Calculated properties

compound  symmetry  system  functional  remark  theoretical band gap [eV]  measured
CaI2  P-3m1  -  HSE06 hybrid DFT  -  5.0  band gap 6.0 eV
tetragonal cesium mercury sulfide (Cs2Hg6S7)  P42nm  -  vdW-DF2  -  0.4  band gap 1.63 eV (single crystal, direct, undoped)
orthorhombic rubidium copper vanadium sulfide (RbCu2VS4)  Ama2  -  revPBE  -  1.1  band gap 1.45 eV (optical measurement)
monoclinic rubidium gold iodide (RbAuI3)  C2/m  using the r2SCAN-rVV10 relaxed structure  DD-RSH-CAM  without spin–orbit coupling, which may invert its bands  1.0  band gap 1.11 eV (distorted double perovskite, monoclinic, powder absorption spectroscopy)
α-iron orthosilicate  -  -  RPBE  -  0.1  -
monoclinic Ba2O15P5Rb  Pc  -  DFT-LDA  -  5.3  -
Pb4Ga4GeS12  P-421c  on the r2SCAN structure  an optimally tuned hybrid with spin-orbit coupling  -  3.1  band gap 2.35 eV (optical spectrum)
WCl4  C2/m  -  RPBE  -  0.4  -
orthorhombic DyFeO3 (dysprosium orthoferrite)  Pnma  -  revPBE+D3  4f levels left out  0.6  DyFeO3 (Pnma): band gap 2.1 eV (nanostructure)
tetragonal ThOSe (thorium oxyselenide)  P4/nmm  at the r2SCAN geometry  PBE0  -  2.3  band gap 1.65 eV (single crystal, single-crystal optical absorption)
portlandite calcium hydroxide  -  -  BLYP  -  4.0  -
TaCl5  C2/m  -  vdW-DF3-opt2  -  2.6  -
monoclinic potassium antimonide (KSb)  P21/c  using the r2SCAN-rVV10 relaxed structure  HISS  -  1.4  band gap 0.9 eV
rhombohedral TlBiS2 (thallium bismuth sulfide)  R-3m  using the r2SCAN-rVV10 relaxed structure  DD-r2SCANH  without spin–orbit coupling, which may invert its bands  0.9  band gap 0.4 eV
SrTa2O6  Pnma  on the r2SCAN structure  DD-RSH-CAM with spin-orbit coupling  -  6.1  band gap 4.4 eV (orthorhombic)
Cs4Ge(P2Se6)2  Pca21  -  rVV10  -  0.9  Cs4Ge(P2Se6)2 (orthorhombic): band gap 2.0 eV
tetragonal KN3  I4/mcm  -  HSE06 hybrid DFT  -  5.5  -
monazite-type strontium selenate  -  -  DFT (PBE)  -  3.7  -
α-iron tetraphosphide  -  at the r2SCAN geometry  DD-r2SCANH  -  1.7  band gap 0.32 eV (monoclinic, 300 K, thermal gap, twice the resistivity activation energy, resistivity vs temperature)
almandine garnet Al2Fe3O12Si3  -  -  PBE0  -  4.7  -
tetragonal Ag2KS4Sb  I-42m  -  revPBE  -  0.7  -
cubic Tl3VS4 (thallium vanadium sulfide)  I-43m  -  DFT (PBEsol)  -  1.9  band gap 1.8 eV
cubic BN (boron nitride)  F-43m  -  PBE0  -  6.6  band gap 6.0 eV (cubic)
scheelite-type CaMoO4  I41/a  -  r2SCAN+rVV10  -  3.8  band gap 4.5 eV (tetragonal scheelite, single crystal, optical absorption)